Calculated properties

Measurements on unstrained Zr0.5Ti0.5O2 (alloy, Pbcn) find a band gap of 3.65 eV (diffuse reflectance at room temperature).
Task: estimate the hybrid DFT (HSE06) result for ordered Zr0.5Ti0.5O2 (space group Cmmm) ([100]–[001] shear strain: +0.75%).
Answer: theoretical minimum direct band gap 3.798 eV